Formula, Space group, Case, Functional, Remark, Result, measured
InGaZnO4, P2/m, "Al_Zn-O_i, Ga and Zn ordered in rows, charge 0, spin 1/2, about C1 symmetry, nucleus: O with 1 Al at 1.79 Å, 1 Ga at 1.82 Å and 1 O at 2.05 Å, part of the defect and with the most spin", r2SCAN on HSE06 geometries, this charge is never the stable one; in a test radical the isotropic part was over 25% off the all-electron value, ¹⁷O A_iso -89.9 MHz; A_dip(¹⁷O) (A∥ = A_iso + 2A_dip) -84.5 MHz, -
wurtzite Al0.67Sc0.33N alloyed with Y at 8.33% of the cation sites, -, "(0001) film at 0% biaxial strain, one quasi-random Al28Sc16Y4N48 cell, uniform polarization reversal through the layered hexagonal structure", r2SCAN+rVV10, this method missed its lab check; real films switch at far lower fields, "forward-switching intrinsic Ec, from the steepest gradient of the energy–polarization path 21.6 MV/cm; backward intrinsic coercive field (maximum-slope estimate from the switching path) 21.8 MV/cm", -
amorphous SiO2 with 4.1×10¹⁴ OH/cm², -, "reaction [C2H3O2]* + Mo(PhEt)2 → [C2H3O2]Mo(PhEt)* + PhEt (Mo(PhEt)2 = bis(ethylbenzene)molybdenum) at a full inhibitor layer of acetic acid (bound by AcOH + OH* → C2H3O2* + H2O; 3.4 per nm²), 1.45 nm² cell", r2SCAN+rVV10, "not checked against measurements; from a constrained structure, not a true saddle; one patch of a glass that a learned potential made; the slab has a lower form", apparent barrier (transition state vs. separated reactants) 1.37 eV; activation barrier from the adsorbed state 2.07 eV, -
F-terminated m-HfO2(-111) (18.3 F nm⁻²), -, "reaction HfBr* + 3 F* → Hf vacancy + HfF3Br(g) at a top Hf atom (originally bonded to already come out onto the surface, 6.3 Å from its site, and has 6 F), in a rebuilt form of the surface, 1.31 nm² cell", rev-vdW-DF2//r2SCAN+rVV10, "not checked against measurements; the surface has many rebuilt forms, and lower ones may exist; the surface is metastable, as it has a lower form", desorption energy of the etching product 2.46 eV, -
an intermediate of the gas-phase ligand exchange WF6 + BCl3 → WClF5 + BCl2F, -, "singlet, with both the old and the new bonds", PBE0-D3(BJ)//ωB97X-D3(BJ), not checked against measurements, "H(298 K) − ΣH(free reactants, 298 K) 60.7 kJ/mol", -
H/Si(111) at a coverage of one H on every top-layer Si atom, -, "etch step (*Si)SiHCl2 + H2O(g) → *SiH + SiHCl2(OH)(g) (H2O breaking the last Si-Si back bond), 1.15 nm² cell", r2SCAN+rVV10, this method missed its lab check on barriers, "activation energy from the adsorbed state 1.45 eV; E(TS) − E(separated reactants) 1.23 eV; activation energy of the reverse reaction starting from the adsorbed products 2.18 eV; largest forward energy span between any two states of the reaction profile, including desorption 1.45 eV", -
"scission of a ring bond in cyclo[C(C)CCC(C)CHCH]*, yielding CCCHCHC(C)CC*, on Ru(10-15)", -, -, harmonic transition-state theory on r2SCAN+rVV10//rev-vdW-DF2, the same calculation in rev-vdW-DF2 missed its lab check on barriers, log10(kf/s⁻¹) at 200 °C 0.2; log10(kf/s⁻¹) at 300 °C 2.6; log10(kf/s⁻¹) at 400 °C 4.3; base-10 logarithm of the reverse reaction rate constant in s⁻¹ at 300 °C -2.8, -
the reaction MoO2(C2H4)Br* → MoO2Br* + C2H4* on Mo(110), -, -, r2SCAN+rVV10//rev-vdW-DF2, this method puts whole depositions too far uphill, ΔE of reaction with adsorbates at infinite separation -0.17 eV, -
gaseous OsH4, -, name: osmium tetrahydride, binary-encounter-Bethe (BEB) theory on Hartree-Fock orbitals with an ωB97M-V threshold, not checked against measurements; Hartree-Fock's electronic state may differ from DFT's, total electron-impact ionization cross section at 10 eV 0.189 Å²; total electron-impact ionization cross section at 12 eV 0.667 Å²; total electron-impact ionization cross section at 15 eV 1.70 Å²; total electron-impact ionization cross section at 20 eV 3.82 Å²; total electron-impact ionization cross section at 30 eV 6.34 Å²; total electron-impact ionization cross section at 50 eV 7.99 Å², -
gas-phase reaction CoI2 + H2 → CoHI + HI, -, -, r2SCAN-D4//PBE0-D3(BJ), not checked against measurements; spin-orbit coupling is treated only roughly, enthalpy of reaction at 298 K 183.9 kJ/mol, -
"NH2/NH-terminated β-Si3N4(0001) (6.0 NH2 nm⁻², 6.0 NH nm⁻²)", -, "band of the antisymmetric N-H stretch of NH2 bonded to Hf and Si (mixed with the N-H stretch of weakly hydrogen-bonded NH bonded to two Si; one mode per cell) at the reacting site after the step N-H* + Hf(NMe2)4 → N-Hf(NMe2)3* + HNMe2, 1.5 nm² cell", DFT-PBEsol, such values missed their lab check in r2SCAN+rVV10; the product may have lower forms, harmonic frequency ω 3433 cm-1, -
Ca2Au2Pb, P4/mbm, -, DFT-r2SCAN, -, lattice constant a 8.098 Å; unit-cell parameter c 3.797 Å, "a = 8.038, c = 3.825 Å (293 K, diffraction)"
Cl loss from Al(CH3)2Cl* to give Al(CH3)2* and Cl* on the Al-terminated (001) facet of θ-CuAl2 already covered by 21.9 Cu adatoms per nm², -, 1.46 nm² cell, rev-vdW-DF2, "the layer has a lower arrangement that the search missed; the barrier may be too high, as the path starts above the reactants' lowest state; the surface itself rearranges; counts from the reactant's rearranged layer; the top may be too high, as its layer is in a higher form than the reactant's; the layer is metastable", "transition-state Al–Cl bond length for the bond being broken 2.89 Å; imaginary frequency of the transition state (magnitude, rigid slab) 55 cm-1; net QTAIM charge on the adsorbate in the transition state 0.05 e; ZPVE correction to the forward barrier height -0.02 eV", -
CF2C(O)CC(CF3)O* on Cu(111), -, -, r2SCAN+rVV10//rev-vdW-DF2, the same calculation in rev-vdW-DF2 missed its lab check, "formation energy relative to H2O(g), CH4(g), HF(g) and H2(g) 11.11 eV", -